Within HSE06, monoclinic BaTeP2O8 (space group No. 12) is found to have a lattice constant a of 8.397 Å, a lattice constant b of 5.342 Å, a lattice constant c of 8.110 Å, a density of 4.161 g/cm³, a mean distance to the nearest neighbour of 1.679 Å and a β of the conventional cell of 93.63 °. tetragonal ZrTiO4 (space group No. 113) was studied in TASK (remark: doubtful), where its mean electron effective mass equals 3.74 electron masses. Within HSE06, tetragonal PuPd2Si2 (space group No. 139) (+2.4% biaxial strain in the (110) plane, other dimensions held) is found to have a computed band gap of 0.0 eV. Within PET-OMAD-S (machine-learned potential), rhombohedral Hg7S2Te5 (space group No. 160) (at 1 GPa) is found to have a volume of 31 Å³ per atom. ScNbCu4Ga2 (space group P4/mmm) was studied in PBEsol, where its volume equals 14 Å³ per atom. tetragonal Nb3Te2 (space group No. 139) (+1.5% uniaxial strain along [110], other dimensions held) was studied in r²SCAN+D3(BJ), where its mean distance to the nearest neighbour equals 2.873 Å, its shortest distance from Nb to its first shell of neighbours equals 2.869 Å and its longest distance from Nb to its first shell of neighbours equals 3.015 Å. Within Tersoff (force field), monoclinic SiO2 (space group No. 9) is found to have a volume of 16 Å³ per atom. Experiment gives SiO2 (Cc) a volume of 14.74 Å³/atom (diffraction). PS3F (space group Pc) (+1.2% biaxial strain in the (100) plane) was studied in HSE06+D3, where its volume equals 24 Å³ per atom.